Calculated properties

Formula, Space group, Method, Result, measured
Al₃N₄Sc, "Cm, no. 8", DFT (r2SCAN), clamped-ion dielectric permittivity ε(∞) 4.81; lowest optical phonon frequency at Γ 203 cm^-1; highest phonon frequency at Γ with the non-analytical term correction 871 cm^-1, -
Ca₃FeGe₂O₈, "Pmc2₁, no. 26", "HSE06, on the structure from r2SCAN+U", clamped-ion dielectric permittivity ε(∞) 3.10, -
BaSi6N8, Imm2, DFT (r2SCAN), clamped-ion dielectric permittivity ε(∞) 4.43; minimum optical vibrational frequency 94 cm^-1; highest phonon frequency at Γ with the non-analytical term correction 1191 cm^-1; Pekar factor 1/ε_∞ − 1/ε_0 0.1322, -
TiSn2O4, P42/mbc, DFT (r2SCAN), clamped-ion dielectric permittivity ε(∞) 6.48; lowest optical phonon frequency at Γ 39 cm^-1; highest phonon frequency at Γ with the non-analytical term correction 653 cm^-1; average frequency ω_avg of the polar lattice vibrations 60 cm^-1, -
Ga2TeS2, I41md, DFT (r2SCAN), clamped-ion dielectric permittivity ε(∞) 5.83; lowest optical phonon frequency at Γ 53 cm^-1; highest phonon frequency at Γ with the non-analytical term correction 383 cm^-1, -
Ca₃O₄Sr, "Pm3̄m, no. 221", r2SCAN0, clamped-ion dielectric permittivity ε(∞) 3.22; lowest optical phonon frequency at Γ 157 cm^-1; highest phonon frequency at Γ with the non-analytical term correction 566 cm^-1, -
BiCa₂O₆Sc, "P2₁/c, no. 14", DFT (r2SCAN), clamped-ion dielectric permittivity ε(∞) 4.44; lowest optical phonon frequency at Γ 86 cm^-1; highest phonon frequency at Γ with the non-analytical term correction 686 cm^-1; average frequency ω_avg of the polar lattice vibrations 157 cm^-1, -
Ca₂Nb₂O₇, "P3̄1m, no. 162", DFT (r2SCAN), clamped-ion dielectric permittivity ε(∞) 2.83; lowest optical phonon frequency at Γ 115 cm^-1; highest phonon frequency at Γ with the non-analytical term correction 953 cm^-1, -
Cu₂GdO₈Sr₂Ta, "I4/mcm, no. 140", "PBEsol+U, on the structure from r2SCAN+U", clamped-ion dielectric permittivity ε(∞) 6.24, -
Cl₆MnNb, "R3̄, no. 148", "HSE06, on the structure from r2SCAN+U", clamped-ion dielectric permittivity ε(∞) 4.00, -
CuNiO₁₂V₄, "C2, no. 5", "HSE06, on the structure from r2SCAN+U", clamped-ion dielectric permittivity ε(∞) 4.17, -
Ba₃Ge₂P₄, "P2₁/c, no. 14", DFT (r2SCAN), clamped-ion dielectric permittivity ε(∞) 9.29, -
AlGeTe₃, "P3̄1m, no. 162", DFT (r2SCAN), clamped-ion dielectric permittivity ε(∞) 10.48, -
AgGaGeSe4, I-4, r2SCANh, clamped-ion dielectric permittivity ε(∞) 6.93; lowest optical phonon frequency at Γ 49 cm^-1; highest phonon frequency at Γ with the non-analytical term correction 294 cm^-1, -
Cs2PbO2, P-1, r2SCANh, clamped-ion dielectric permittivity ε(∞) 3.50; lowest optical phonon frequency at Γ 26 cm^-1; highest phonon frequency at Γ with the non-analytical term correction 531 cm^-1, -
Cd₄HgTe₅, "I4̄, no. 82", DFT (r2SCAN), clamped-ion dielectric permittivity ε(∞) 8.48; lowest optical phonon frequency at Γ 31 cm^-1; maximum phonon frequency ω_max 159 cm^-1, -
Li₅N₄Re, "Pmmn, no. 59", r2SCANh, clamped-ion dielectric permittivity ε(∞) 4.00; lowest optical phonon frequency at Γ 120 cm^-1; highest phonon frequency at Γ with the non-analytical term correction 983 cm^-1, -
CeO₁₄Zr₆, "Pmm2, no. 25", r2SCANh, clamped-ion dielectric permittivity ε(∞) 5.02; lowest optical phonon frequency at Γ 34 cm^-1; highest phonon frequency at Γ with the non-analytical term correction 760 cm^-1, -
CrFe₃O₁₆V₄, "C2, no. 5", "HSE06, on the structure from r2SCAN+U", clamped-ion dielectric permittivity ε(∞) 4.80, -
BC₄CuN₄, "P4̄3m, no. 215", DFT (r2SCAN), clamped-ion dielectric permittivity ε(∞) 3.12; lowest optical phonon frequency at Γ 83 cm^-1; highest phonon frequency at Γ with the non-analytical term correction 2315 cm^-1, -
AgAlTe2, I-42d, DFT (r2SCAN), clamped-ion dielectric permittivity ε(∞) 7.61, -
GaAl3O6, R3, r2SCAN+U, clamped-ion dielectric permittivity ε(∞) 3.28; lowest optical phonon frequency at Γ 221 cm^-1; highest phonon frequency at Γ with the non-analytical term correction 857 cm^-1, -
AsBiNiO₅, "P1̄, no. 2", "HSE06, on the structure from r2SCAN+U", clamped-ion dielectric permittivity ε(∞) 4.12, -
MnO₄W, "P2/c, no. 13", "HSE06, on the structure from r2SCAN+U+rVV10", clamped-ion dielectric permittivity ε(∞) 4.81, "electronic permittivity 5.48 (monoclinic wolframite-type, single crystal, along b, 10 K, polarized infrared reflectivity)"
GaLa₃O₆, "Cmc2₁, no. 36", DFT (r2SCAN), clamped-ion dielectric permittivity ε(∞) 4.03, -
Al₂MgO₄ spinel, "Fd3̄m, no. 227", r2SCAN0, clamped-ion dielectric permittivity ε(∞) 2.77; lowest optical phonon frequency at Γ 274 cm^-1; highest phonon frequency at Γ with the non-analytical term correction 883 cm^-1, "electronic permittivity 2.95 (square of refractive index, labelled sodium D line)"
Ba₂OTe, "P4/nmm, no. 129", HSEsol, clamped-ion dielectric permittivity ε(∞) 4.81; lowest optical phonon frequency at Γ 37 cm^-1; highest phonon frequency at Γ with the non-analytical term correction 444 cm^-1, -
KO₃Ta, "Pm3̄m, no. 221", r2SCANh, clamped-ion dielectric permittivity ε(∞) 4.63; lowest optical phonon frequency at Γ -37 cm^-1; highest phonon frequency at Γ with the non-analytical term correction 812 cm^-1, electronic permittivity 4.592
As₂O₉Sc₄, "P1, no. 1", r2SCANh, clamped-ion dielectric permittivity ε(∞) 3.74; lowest optical phonon frequency at Γ 63 cm^-1; highest phonon frequency at Γ with the non-analytical term correction 794 cm^-1, -
InScTe₃, "Cmc2₁, no. 36", DFT (r2SCAN), clamped-ion dielectric permittivity ε(∞) 9.65, -
double perovskite Ba₂MoNiO₆, "Fm3̄m, no. 225", "HSE06, on the structure from r2SCAN+U", clamped-ion dielectric permittivity ε(∞) 4.87, -
O₄Sn₃Sr, "P6̄2c, no. 190", HSEsol, clamped-ion dielectric permittivity ε(∞) 5.74; lowest optical phonon frequency at Γ -98 cm^-1; highest phonon frequency at Γ with the non-analytical term correction 672 cm^-1, -